## zirconium titanate (I4_1/a)
r²SCAN results
average volume per atom: 10.7 A^3/atom

## TaW2N3 (P-6m2)
GGA-PBE results
B0: 361 GPa

## KMnBi (P4/nmm), v_Mn^{×}, 24-atom supercell
r²SCAN results
remark: doubtful: the moment doesn't fit the electron count, so bands are partly filled on this k-mesh
total magnetization of the cell: 3.548 μ_B
largest atomic spin magnetic moment: 4.253 μ_B

## In2TeSe (P3m1)
PBEsol+D3 results
remark: doubtful: the gap is so narrow that the bands may be crossed or inverted
computed Eg: 0.10 eV

## Si3Ge2Sn (P3m1), H_i^{×}, 24-atom supercell
GGA-PBE results
computed ε(lowest unoccupied) − ε(highest occupied): 0.000 eV

## AuReO4 (I41/a)
GGA-PBEsol results
remark: doubtful
static relative permittivity: 15.1

## hafnium titanate (C2/m)
GGA-PBEsol results
remark: doubtful: it includes the strain energy of another functional's geometry
formation energy from the elements: -3.37 eV atom⁻¹
expt.: HfTiO4 (orthorhombic alpha-PbO2 type, disordered, Pbcn): formation enthalpy = -2034 kJ/mol (powder, 298 K, oxide-melt solution calorimetry with tabulated oxide enthalpies)

## ZrNbN2(11-20) surface (P-6m2), 7.6 Å slab
AM05 results
remark: doubtful: it includes the strain energy of another functional's geometry
specific surface energy: 2.78 J/m2

## K8Ag2Au2Bi3Sb (Cm)
PET-OMat-S+D3(BJ) (machine-learned potential) results
formation energy from the elements: -0.37 eV atom⁻¹

## wurtzite InAs (P63mc), (10-10) surface, 15.1 Å film
GGA-PBE results
computed Eg: 0.34 eV
expt.: InAs (wurtzite, P63mc): band gap = 0.44 eV (nanostructure, 300 K, polarized photocurrent spectroscopy)

## YScIn2N4 (P4/mmm), Y_Sc^{×}, 32-site supercell, all Δμ = 0 relative to the elemental phases
PET-OMAD-S (machine-learned potential) results
formation enthalpy: 0.24 eV

## galena (PbS) (Fm-3m), (001) surface, 14.7 Å film
HSEsol results
ionisation energy: 4.65 eV
expt.: PbS (Fm-3m): ionisation energy = 5 eV (photoemission threshold)

## ReWS4 (Pm), 2D slab, 2 monolayers
LDA results
N(E) within ~0.2 eV of EF: 0.458 states/eV per atom

## GaAlN2 (Pmc2_1), v_N^{×} (site 1 of 2), 32-atom supercell
GGA-PBE results
mean radial displacement of the defect's first coordination shell (positive outward): -0.037 Å
greatest distance moved by any host atom: 0.109 Å

## Mn2FeSn(100) surface (Ama2), 4.2 Å slab
LDA results
total magnetic moment per atom: 2.13 μB per atom

## AlB3N4 (P-43m)
GGA-PBE results
mean electronic dielectric constant ε∞: 4.643